First-principles data

We ran DFT (PBE) on Fe3CdSn in R3m and found that its lattice constant a is 5.297 Å, its lattice constant c is 19.90 Å, its density is 8.211 g/cm³, its mean distance to the nearest neighbour is 2.574 Å, its shortest distance from Sn to its first shell of neighbours is 2.663 Å and its longest distance from Sn to its first shell of neighbours is 3.061 Å.
When TaPt<sub>4</sub>S<sub>10</sub> in #12 (biaxially strained by -3% in the (100) plane) is calculated with PBE+D3(BJ), the lattice constant a is 21.48 Å, the lattice constant b is 3.434 Å, the lattice constant c is 7.686 Å, the density is 8.042 g/cm³, the mean distance to the nearest neighbour is 2.388 Å and the shortest distance from S to its first shell of neighbours is 2.369 Å.
We ran DFT (PBEsol) on Hf<sub>2</sub>ZrNbO<sub>8</sub> in #25 (biaxially strained by -0.8% in the (001) plane) and found that its lattice constant a is 3.533 Å, its lattice constant b is 7.064 Å, its lattice constant c is 5.122 Å, its density is 8.691 g/cm³, its mean distance to the nearest neighbour is 2.049 Å and its shortest distance from Nb to its first shell of neighbours is 2.019 Å.
We ran DFT (PBEsol) on GeMoO<sub>5</sub> in #31 (+3% uniaxial deformation along [010]) and found that its lattice constant a is 3.693 Å, its lattice constant b is 3.796 Å, its lattice constant c is 12.47 Å, its density is 4.722 g/cm³, its mean distance to the nearest neighbour is 1.836 Å and its shortest distance from Ge to its first shell of neighbours is 1.868 Å.
When SnGeSi<sub>2</sub>O<sub>8</sub> in #5 (biaxially strained by +2% in the (010) plane) is calculated with r2SCAN meta-GGA, the lattice constant a is 7.257 Å, the lattice constant b is 7.044 Å, the lattice constant c is 7.327 Å, the density is 3.330 g/cm³, the mean distance to the nearest neighbour is 1.660 Å and the shortest distance from Si to its first shell of neighbours is 1.622 Å.
When ZrTi<sub>2</sub>Nb<sub>2</sub>N<sub>5</sub> in #44 is calculated with DFT (PBE), the lattice constant a is 3.092 Å, the lattice constant b is 4.403 Å, the lattice constant c is 15.60 Å, the density is 6.928 g/cm³ and the mean distance to the nearest neighbour is 2.161 Å.
When CdCl2-type NiCl<sub>2</sub> (at 3 GPa) is calculated with PBE+D3(BJ), the lattice constant a is 3.399 Å, the lattice constant c is 16.18 Å, the density is 3.990 g/cm³, the mean distance to the nearest neighbour is 2.359 Å, the shortest distance from Cl to its first shell of neighbours is 2.359 Å and the longest distance from Cl to its first shell of neighbours is 2.359 Å. When NiCl2 (R-3m) at ambient pressure is measured, a = 3.48 Å. When NiCl2 (hexagonal, R-3m) at ambient pressure is measured, the density is 3.55 g/cm³ (298 K).
We ran DFT (PBEsol) on CoNi<sub>3</sub>Ge<sub>2</sub>Si<sub>2</sub> in #6 and found that its lattice constant a is 5.287 Å, its lattice constant b is 3.260 Å, its lattice constant c is 5.730 Å, its density is 7.337 g/cm³, its mean distance to the nearest neighbour is 2.288 Å and its β of the conventional cell is 90.16 °.